CsHS (I4/m): calculated and measured properties

Lattice constant c
- calculated, DFT-r2SCAN: 9.173 Å
- calculated, DFT-HSE06: 9.222 Å
- experiment: 9.024 Å (powder diffraction)

Lattice constant a
- calculated, DFT-HSE06: 8.366 Å
- calculated, DFT-r2SCAN: 8.29 Å
- experiment: 8.202 Å (powder diffraction)